Computed values

SCAN predicts that InCuNi2 (P4/mmm) has an average DOS within approximately ±0.2 eV of the Fermi level of 0.344 states/eV per atom and an energy relative to the I4/mmm phase of 12.08 meV atom⁻¹.
LDA (VWN) predicts that Al3RhSc3Si2 (P-62m) has an average DOS within approximately ±0.2 eV of the Fermi level of 0.351 states/eV per atom.
SG4 predicts that AgPt6Sb (Fm-3m) (in the unit cell of Pt6CuSb) (remark: without LO-TO splitting) has an ω_max(Γ) of 219 1/cm.
r2SCAN+rVV10 gives SnKBrI2 (P21/m) a lowest zone-center optical phonon frequency (negative if imaginary) of 15.12 1/cm.
r²SCAN predicts that Zn4HgSe2Te3 (R3m) has an average volume per atom of 28 Å^3/atom.
rVV10 gives GaSiTe3 (C2/m) (remark: doubtful: the gap is so narrow that the bands may be crossed or inverted) a calculated E_gap of 0.0 eV.
CHGNet 0.3.0 (machine-learned potential) predicts that CrTiSi3C5 (P3m1) (+1% biaxial strain in the (0001) plane, other dimensions held) has an E(ε) − E(0) of 2.650 meV atom⁻¹ and a half-trace of the in-plane stress tensor (compression negative) of 3.619 GPa.
r2SCAN-L predicts that Ba3Lu2Se6 (I4/mmm) has an average volume per atom of 33 Å^3/atom.
DD-RSH-CAM gives pyrochlore Ti2Lu2O7 (+1% axial strain in the [001] direction) a calculated E_gap of 5.4 eV.
TM gives Ni2In-type SnMg2 (P63/mmc) a formation energy from the elements of -0.1 eV/atom. Experimentally, SnMg2 (Fm-3m) has a formation enthalpy of -80.4 kJ/mol (298 K, derived from thermodynamic data).
PBEsol+U predicts that AlInCu2O4 (C2/m) (remark: doubtful) has a hole conductivity effective mass (directional harmonic mean) of 1.812 mₑ.
r²SCAN gives Ga2AlN3 (I-4m2) (at 2.5 GPa) (remark: without LO-TO splitting) an ω_max(Γ) of 765 1/cm.
r2SCAN+D3(BJ) predicts that wurtzite CdS (+2% axial strain in the [0001] direction) has an average volume per atom of 25 Å^3/atom. As measured, unstrained CdS (P63mc) has a volume of 25.12 Å³/atom (diffraction).
r²SCAN gives Al6P2As3Sb (Pmm2) a hole conductivity effective mass (directional harmonic mean) of 0.319 mₑ.
PBEsol predicts that cotunnite-type CaCl2 has an ω_max(Γ) of the simulation cell of 250.9 1/cm.
PBEsol on HSE06 bands + SOC gives Li2NaP (Fm-3m) an electron mobility averaged over all directions at 300 K of 143.5 cm² V⁻¹ s⁻¹ and a μh (300 K, directional average) of 43.68 cm² V⁻¹ s⁻¹.
r²SCAN gives In3Pd2Ni (P-3m1) an average volume per atom of 17 Å^3/atom.
HISS+SOC gives Ga5InB2Sb8 (R3m) (remark: doubtful: so small a gap may close between the k-points) a calculated E_gap of 0.1 eV.
r2SCAN+rVV10 gives VW3Se4Te4 (Pmm2) an average volume per atom of 23 Å^3/atom.
r²SCAN predicts that TiLuSi (P4/nmm) has an ab-plane electron-phonon resistivity at 300 K of 37.56 μΩ·cm, a ρc (phonon-limited, 300 K) of 74.29 μΩ·cm, a dimensionless electron–phonon coupling λel-ph of 0.286 and an electronic mean free path ℓ at 300 K of 4.628 nm.
HSE06 predicts that RbCd4P2Bi (R-3m) has a formation energy from the elements of -0.2 eV/atom.
r²SCAN predicts that 4H-Ag (P63/mmc) (+2.4% axial strain in the [11-20] direction) has an average DOS within approximately ±0.2 eV of the Fermi level of 0.266 states/eV per atom, an average Fermi velocity of 14.13 10⁵ m/s, an E(ε) − E(0) of 2.880 meV atom⁻¹ and a uniaxial stress (tension positive) of 1.945 GPa.
PBEsol predicts that CdSrBaAs2 (Cmc21) has a vt (polycrystal) of 2.148 km/s and an elastic-constant Debye temperature TD of 229.8 K.
AM05 gives AgZrMg (P4/nmm) a formation energy from the elements of -0.1 eV/atom.